Calculated properties

Compound; Symmetry; System; measured; Functional; Remark; Result
(100) tetragonal LuNi₂Ge₂ surface; I4/mmm, No. 139; 8.1 Å thin film; -; DFT-PBE; -; surface energy 1.44 J/m2
cubic Fe₃Al (triiron aluminide); Fm3̄m, No. 225; (110)-oriented surface, 4.1 Å thin film; -; EAM (force field); -; surface energy 1.46 J/m2
(101̄0) trigonal SiGe₅C₆ surface; P31m, No. 157; 9.5 Å thin film; -; DFT-PBEsol; -; ionization energy 4.59 eV
cubic ordered Mg₂Sn₀.₅Si₀.₅O₄; F4̄3m, No. 216; cadmium-on-magnesium substitution, substituted fraction x = 1/8; -; PET-OMAD-S (machine-learned potential); -; substitution energy 4.05 eV
hexagonal MoN (molybdenum mononitride); P6₃/mmc, No. 194; (101̄0)-oriented surface, 12.4 Å thin film; -; r2SCAN+rVV10; -; density of states within about 0.2 eV of the Fermi level 0.500 states/eV per atom
(112̄0) trigonal NbTiN₂ surface; P3m1, No. 156; 8.0 Å thin film; -; DFT-PBE; -; density of states within about 0.2 eV of the Fermi level 0.597 states/eV per atom
rhombohedral WSSe; R3m, No. 160; free-standing 2D crystal, 2-layer; WSSe (alloy, P63/mmc): optical gap 1.77 eV (1 layer, micro-photoluminescence peak); DFT-PBE; -; computed smallest direct gap 1.092 eV
(110) chalcopyrite copper gallium diselenide surface; -; 3.9 Å thin film; -; PW91; doubtful: it includes the strain energy of another functional's geometry; surface energy 0.34 J/m2
trigonal Ga₂AlPSb₂; P3m1, No. 156; neutral antimony vacancy (next to 3 Al and 1 Ga), 24 atoms per supercell, pure elements as reference; -; DFT-PBEsol; -; defect formation energy 2.58 eV
monoclinic SnPtS₂Se₂; P2/m, No. 10; free-standing 2D crystal, 3-layer; -; HSE06@PBE; -; electron affinity 4.62 eV
CuO; F-43m; N substituting for O, 6.25% N; -; DFT-r2SCAN; -; "lattice constant a 4.463 Å; mean distance from the doped site to its 4 nearest neighbours 1.836 Å; change in volume per atom -0.417 %"
orthorhombic ordered YSc₁.₅AlIn₀.₅N₄; Pmm2, No. 25; -; -; DFT-PBE; -; mean electron mass 0.33 m_e
Al₂GeI₂; -; free-standing 2D crystal; -; DFT-PBE; -; work function 4.62 eV
Ba2ZrPbO6; P4/mmm; F substituting for O (next to 2 Pb), 1 in 24; -; DFT-PBE; -; "lattice constant a 6.065 Å; lattice constant c 4.332 Å; mean distance from the doped site to its 2 nearest neighbours 2.225 Å; change in volume per atom 1.681 %"
hexagonal YNb₆Sn₆; P6/mmm, No. 191; -; -; DFT (LDA); -; computed band gap 0.00 eV
Cu2BiSb; P-6m2; Cd substituting for Bi, under -2% of biaxial strain in the (0001) plane, 25% Cd; -; DFT-PBE; -; "lattice constant a 4.224 Å; lattice constant c 5.217 Å; mean distance from the doped site to its 6 nearest neighbours 2.754 Å; change in volume per atom -1.874 %"
(112̄0) trigonal BaCd₂P₂ surface; P3̄m1, No. 164; 4.5 Å thin film; bulk BaCd2P2 (P-3m1): band gap 1.46 eV (powder, photoluminescence); DFT-r2SCAN; -; computed smallest direct gap 1.382 eV
(110) cubic Ni₂MgSn surface; Fm3̄m, No. 225; 8.6 Å thin film; -; PBE+rVV10L; -; density of states within about 0.2 eV of the Fermi level 0.558 states/eV per atom
YAl3N4; P3m1; (11-20) surface, 8.2 Å film; -; DFT-HSE06; -; ionization energy 5.20 eV
rhombohedral ScBiFe₂O₆; R3, No. 146; zirconium-on-scandium substitution, substituted fraction x = 1/4; -; vdW-DF-cx; not the ground state; "density of states within about 0.4 eV of the Fermi level 0.318 states/eV per atom; spin polarisation near the Fermi level -43.28 %; net spin moment of the cell 38.99 μB; largest spin moment on one atom 3.979 μB"
cubic ZrB₁₂ (zirconium dodecaboride); Fm3̄m, No. 225; (001)-oriented surface, 7.4 Å thin film; -; DFT-PBEsol; -; density of states within about 0.2 eV of the Fermi level 0.223 states/eV per atom
CdZnS2; P-4m2; neutral Cd-on-S antisite, 32-atom cell, from the pure elements; -; PET-OMat-S (machine-learned potential); -; defect formation energy 3.87 eV
(100) orthorhombic HInO₂ surface; Pmn2₁, No. 31; 10.0 Å thin film; HInO2 (Pmn21): optical gap 3.7 eV (at an unstated temperature, by diffuse reflectance, on a powder); r2SCAN+rVV10; -; computed smallest direct gap 2.261 eV
monoclinic In₃Cu₅O₄; P2, No. 3; neutral hydrogen in an interstitial position, cell size N_atoms = 24; -; DFT-PBE; -; largest shift of a host atom 0.744 Å